## hexagonal diamond Si, +0.75% [11-20]/[0001] shear strain
DFT-PBEsol results
computed Eg^dir: 0.960 eV
experiment: unstrained Si (diamond, Fd-3m): smallest direct gap 3.4 eV (approximate)

## Bi2S3 in P21/m
optPBE-vdW results
computed Eg^dir: 1.324 eV
experiment: Bi2S3 (Pnma): smallest direct gap 1.7 eV (electrodeposited film)

## C14H12N2S4 in P-1, at 2 gigapascals
DD-r²SCANH results
computed Eg^dir: 2.126 eV

## Al5As4Sb in I-4
HLE16 results
computed Eg^dir: 1.995 eV

## Mg7S5Se2 in R-3m
HSEsol results
computed Eg^dir: 3.788 eV

## CdMgCl2 in C2/m
hybrid DFT (HSE06) results
computed Eg^dir: 1.329 eV
harmonic average of the effective mass of holes over crystal directions: 0.292 mₑ

## OsBa2N2 in I4/mmm
mBEEF results
computed Eg^dir: 0.306 eV

## Ag6AsPS8 in Pm, on the lattice of Ag6AsPSe8
GW (G₀W₀@r²SCAN) results
computed Eg^dir: 1.640 eV

## Ag2BiSbO4 in C2
GW (G₀W₀@HSE06) results
computed Eg^dir: 2.268 eV

## keatite (SiO2) in P43212, +1.5% uniaxial strain along [001], other dimensions held
hybrid DFT (HSE06) results
computed Eg^dir: 7.463 eV
experiment: unstrained SiO2 (P42/mnm): optical gap 8.75 eV (single crystal, 290 K, optical absorption threshold)

## Ga2B2N3As in Imm2, on the lattice of Al2B2N3As
hybrid DFT (HSE06) results
computed Eg^dir: 2.435 eV

## ilmenite-type ZnSnO3 in R-3, +1.5% shear strain between [11-20] and [0001]
DFT (r2SCAN) results
computed Eg^dir: 2.218 eV
experiment: unstrained ZnSnO3 (R-3): optical gap 3.7 eV (at an unstated temperature, by optical absorption)